Simulation summary

DFT-PBE predicts that orthorhombic BaSi (barium monosilicide) in Cmcm (remark: without LO-TO splitting) has a top optical phonon of 321 cm⁻¹.

DFT-PBEsol gives rhombohedral GaP (gallium phosphide) in R-3m (under biaxial strain of +3.6% in the (0001) plane) (remark: without LO-TO splitting) a top optical phonon of 446 cm⁻¹. Experiment gives unstrained GaP (F-43m) a highest zone-centre phonon of 364.8 cm⁻¹ (far-infrared ellipsometry).

DFT-PBEsol gives tetragonal strontium lead titanium oxide SrPbTi2O6 in I-42m (at the lattice parameters of SrCaTi2O6) (remark: without LO-TO splitting) a top optical phonon of 848 cm⁻¹.

DFT-PBE gives ScTl3C3 in P63/mmc (remark: without LO-TO splitting) a top optical phonon of 524 cm⁻¹.

SevenNet-l3i5 (machine-learned potential) gives monoclinic Ru2GeSi in P2_1 (remark: without LO-TO splitting) a top optical phonon of 408 cm⁻¹.

DFT-PBE gives an ultrathin sheet of ZrSe2 (zirconium diselenide) (uniaxial ε = -2.4% along the shortest lattice translation) (remark: without LO-TO splitting) a top optical phonon of 255 cm⁻¹.

BLYP predicts that zinc-blende ZnS in F-43m (remark: without LO-TO splitting) has a top optical phonon of 239 cm⁻¹. When it is measured, the highest zone-centre phonon is 276.9 cm⁻¹ (inelastic neutron scattering at room temperature).

MACE-MPA-0+D3(BJ) (machine-learned potential) gives monoclinic GeHf2O6 in C2 (remark: without LO-TO splitting) a top optical phonon of 860 cm⁻¹.

DFT-PBE gives orthorhombic MgGeAs2 (magnesium germanium arsenide) in Pna2_1 (remark: without LO-TO splitting) a top optical phonon of 281 cm⁻¹.

PET-OMat-S+D3(BJ) (machine-learned potential) predicts that trigonal SnBi2Sb2Te7 in P-3m1 (under 1.5 GPa pressure) (remark: without LO-TO splitting) has a top optical phonon of 165 cm⁻¹.

GFN1-xTB (tight binding) predicts that SnSi5C6 in P3m1 (at 4.5 GPa) (remark: without LO-TO splitting) has a top optical phonon of 908 cm⁻¹.

DFT-PBE predicts that trigonal CaGaGeH in P3m1 (remark: without LO-TO splitting) has a top optical phonon of 1158 cm⁻¹.

AM05 predicts that BaS2 in C2/c (+6.75% shear strain between [100] and [010]) (remark: without LO-TO splitting) has a top optical phonon of 472 cm⁻¹. Experiment gives BaS2 (C2/c) a highest zone-centre phonon of 474 cm⁻¹ (nanostructure, Raman).

PET-OMat-S+D3(BJ) (machine-learned potential) gives YScB2S6 in R-3 (remark: without LO-TO splitting) a top optical phonon of 832 cm⁻¹.

Tersoff (force field) predicts that trigonal SiGe in P3m1 (remark: without LO-TO splitting) has a top optical phonon of 516 cm⁻¹. As measured, Si0.5Ge0.5 (diamond-type random alloy, Fd-3m) has a highest zone-centre phonon of 490 cm⁻¹ (film, 300 K, Raman scattering).

GFN1-xTB (tight binding) gives trigonal gallium aluminum arsenide GaAlAs2 in P3m1 (under biaxial strain of +1% in the (0001) plane) (remark: without LO-TO splitting) a top optical phonon of 317 cm⁻¹.

DFT-PBEsol gives Li3As in P63/mmc (on the lattice of Li3Sb) (remark: without LO-TO splitting) a top optical phonon of 382 cm⁻¹.

DFT-PBEsol predicts that HfAu2 in I4/mmm (remark: without LO-TO splitting) has a top optical phonon of 148 cm⁻¹.

DFT-PBEsol predicts that cubic Al3BN4 in P-43m (+3.6% biaxial strain in (001), no Poisson relaxation) (remark: without LO-TO splitting) has a top optical phonon of 714 cm⁻¹.

optB88-vdW gives trigonal BeZnSeTe in P3m1 (remark: doubtful; without LO-TO splitting) a top optical phonon of 666 cm⁻¹.

DFT-PBEsol predicts that monoclinic Sc3BAlN5 in Cm (remark: without LO-TO splitting) has a top optical phonon of 1128 cm⁻¹.

DFT-PBE gives trigonal cadmium zinc selenide CdZn2Se3 in P3m1 (+1.5% strain along [11-20], no Poisson relaxation) (remark: without LO-TO splitting) a top optical phonon of 222 cm⁻¹.

DFT-PBEsol predicts that Rb2FCl in P4/mmm (remark: without LO-TO splitting) has a top optical phonon of 173 cm⁻¹.

DFT-PBEsol gives CaPbF4 in R-3m (+2% biaxial strain in the (0001) plane, other dimensions held) (remark: without LO-TO splitting) a top optical phonon of 308 cm⁻¹.

PET-OMat-S (machine-learned potential) gives orthorhombic zirconium titanium germanide ZrTi9Ge6 in Amm2 (remark: without LO-TO splitting) a top optical phonon of 351 cm⁻¹.

PET-OMAD-S (machine-learned potential) predicts that monoclinic Si5C4Ge in Cm (remark: without LO-TO splitting) has a top optical phonon of 806 cm⁻¹.

SevenNet-l3i5 (machine-learned potential) predicts that tetragonal CaHfO2S in P4/mmm (remark: without LO-TO splitting) has a top optical phonon of 487 cm⁻¹.

MACE-MPA-0 (machine-learned potential) predicts that monoclinic Fe-Zn-Ga compound Fe6ZnGa in P2/m (remark: without LO-TO splitting) has a top optical phonon of 259 cm⁻¹.

PET-MAD-S 1.6 (machine-learned potential) gives trigonal Sn2CGe in P3m1 (remark: without LO-TO splitting) a top optical phonon of 550 cm⁻¹.

SevenNet-l3i5 (machine-learned potential) predicts that monoclinic lanthanum titanium bismuth oxide LaTi2BiO6 in Cm (remark: without LO-TO splitting) has a top optical phonon of 603 cm⁻¹.

DFT-PBE predicts that orthorhombic tin germanide SnGe in Pmma (remark: without LO-TO splitting) has a top optical phonon of 219 cm⁻¹.

optB88-vdW predicts that trigonal HfS2 (hafnium disulfide) in P-3m1 (at the lattice parameters of HfSe2) (remark: without LO-TO splitting) has a top optical phonon of 299 cm⁻¹. In experiments on unstrained HfS2 (1T, P-3m1), the highest zone-centre phonon is 340.2 cm⁻¹ (300 K, Raman scattering).